Simulation summary

Q: What does DFT-r2SCAN give for Ta2O5 (tantalum pentoxide) (P42/mmc)?
A: The volume is 14 Å³/atom.
In experiments on Ta2O5 (Pmmm), the volume is 12.73 Å³/atom (diffraction).

Q: What does r2SCAN+U give for Ba7BiCu4Ir4O24 (P1)?
A: The volume is 13 Å³/atom.